r²SCAN gives Zr3V2Sn3C (P6_3/mcm) an E_form of -0.58 eV/atom.
r²SCAN gives HBO (I4_1md) a density ρ of 2.09 g/cm³, an energy relative to the most stable decomposition products of 104 meV per atom and an energy of cohesion of 5.12 eV/atom.
r2SCAN+rVV10 predicts that Mg2IrH5 (Cmcm) has a net magnetic moment μ of 0.00 μB/atom.
r²SCAN predicts that Ti5Pt3C (P63/mcm) has an atomic volume of 14.6 Å3/atom.
r2SCAN+rVV10 gives TiV2O7 (P2_1/m) a G of 24 GPa and a Young modulus of 60 GPa.
r²SCAN predicts that strontium tungsten oxide (SrWO4) (I4_1/amd) has an E_form of -2.84 eV/atom. Measurements on SrWO4 (I41/a) find a formation enthalpy of -393 kcal/mol (298 K).
r2SCAN+rVV10 gives AcZn2Ge2 (I4/mmm) an atomic volume of 20.8 Å3/atom.
r²SCAN predicts that ZrNi4Cd (F-43m) has a net magnetic moment μ of 0.00 μB/atom.
r2SCAN+rVV10 gives Cd3BeS4 (Pmn2_1) a density ρ of 4.52 g/cm³, an energy relative to the most stable decomposition products of 19 meV per atom and an energy of cohesion of 3.40 eV/atom.
r²SCAN gives YbIrGe (P4/nmm) an atomic volume of 19.4 Å3/atom. Experimentally, YbIrGe (Pnma) has a volume of 17.85 Å³/atom (diffraction).
r2SCAN+rVV10 predicts that La2CuIrO6 (P-1) has a density ρ of 8.53 g/cm³, an energy relative to the most stable decomposition products of 17 meV per atom, an energy of cohesion of 6.07 eV/atom and a density of states at the Fermi energy of 0.15 per eV per atom.
r2SCAN+rVV10 gives LiFeBr4 (P2_1/c) a calculated minimum direct band gap of 1.80 eV.
GGA-PBE gives GdPtSn (P-62m) a density ρ of 11.62 g/cm³, an energy of cohesion of 5.21 eV/atom and a density of states at the Fermi energy of 0.35 per eV per atom.
r2SCAN+rVV10 gives CsMnS2 (I-42d) a calculated band gap E_g of 0.00 eV.
r2SCAN+U predicts that Cs2LiCrF6 (P-3m1) has a density ρ of 4.29 g/cm³ and an energy relative to the most stable decomposition products of -11 meV per atom.
r²SCAN gives Fe2VAl (Fm-3m) a net magnetic moment μ of 0.00 μB/atom.